At the r2SCAN level, Fe3Au (space group Pm-3m) shows a net magnetic moment μ of 2.23 μB/atom.
At the SevenNet-0+D3(BJ) (machine-learned potential) level, Zr4N4SO (space group Cm) shows a lowest ω_opt(Γ) (< 0 if imaginary) of 49.31 cm-1.
At the PET-OMat-S (machine-learned potential) level, RhAl (space group R-3m) shows a VRH shear modulus G of 73.94 GPa, a Hill-averaged Young's modulus of 193.2 GPa, an E − E(P3m1) of -336.4 meV/atom, a Poisson's ratio (Hill) of 0.307, a polycrystalline longitudinal sound velocity of 5.917 km/s and a transverse sound velocity v_t of the polycrystalline aggregate of 3.124 km/s.
According to PBE, RuCo2Si6 (space group P-3m1) (at 20 GPa) has a volume of 12.4 Å^3/atom.
According to RPBE, CuPt-ordered In0.5Ga0.5Sb (remark: doubtful: it includes the strain energy of another functional's geometry) has a ΔE_f of -0.11 eV atom⁻¹.
At the MACE-MPA-0 (machine-learned potential) level, FeCu (space group I41/amd) shows a ΔE_f of 0.16 eV atom⁻¹. Experiment gives FeCu (alloy, Fm-3m) a formation enthalpy of 25.99 kJ/mol, or 0.1347 eV/atom (DSC heat of decomposition into Fe and Cu).
According to LDA, hcp magnesium (+2.25% uniaxial strain along [11-20]) (remark: without LO-TO splitting) has an ω_max(Γ) of 267 cm-1. Experimentally, unstrained Mg (hcp, P63/mmc) has a highest zone-centre phonon of 7.23 THz (290 K, Γ3+ mode, from force-constant fit to measured phonon data).
According to GW (G₀W₀@PBE), W2SSe3 (space group P3m1) has a calculated bandgap of 1.12 eV.
At the WC level, 4H-silicon carbide (space group P63mc) (+2.4% biaxial strain in the (0001) plane) shows a calculated direct gap E_g,dir of 3.184 eV. When unstrained SiC (3C, F-43m) is measured, the smallest direct gap is 6.0 eV (298 K).
At the MACE-MPA-0 (machine-learned potential) level, RuIrSi2 (space group P21) shows a ΔE_f of -0.64 eV atom⁻¹.
According to MS2, TiTa3Co8 (space group P3m1) (remark: doubtful: it includes the strain energy of another functional's geometry) has a ΔE_f of -0.21 eV atom⁻¹.
According to PBEsol, ordered ZnS0.5Se0.25Te0.25 (space group P1) (P1 order with 58% unlike pairs) has a reciprocal of the direction-averaged inverse hole effective mass of 0.245 mₑ.
According to PBEsol, Zr4PtZn (space group C2/m) (-1% biaxial strain in the (001) plane) has an a-axis lattice constant of 11.21 Å, a b-axis lattice constant of 3.279 Å, a c-axis lattice parameter of 6.588 Å, a density of 8.943 g/cc, a nearest-neighbor distance averaged over all atoms of 2.850 Å and a shortest Zn–X distance (X in the first shell) of 2.859 Å.
At the HSE06 level, an atomically thin sheet of CrPSe4 (+6% biaxial strain in its plane) shows a CBM depth below vacuum of 4.96 eV.
According to PBE, Ir11Ni (space group P-6m2) has a density of 21.00 g/cc, a nearest-neighbor distance averaged over all atoms of 2.699 Å, an a-axis lattice constant of 2.737 Å, a c-axis lattice parameter of 26.48 Å and an average nearest-neighbor distance at the 12-coordinate Ir site of 2.731 Å.
At the MACE-MPA-0+D3(BJ) (machine-learned potential) level, ZnAl2HfO6 (space group P-3m1) shows a ΔE_f of -2.87 eV atom⁻¹.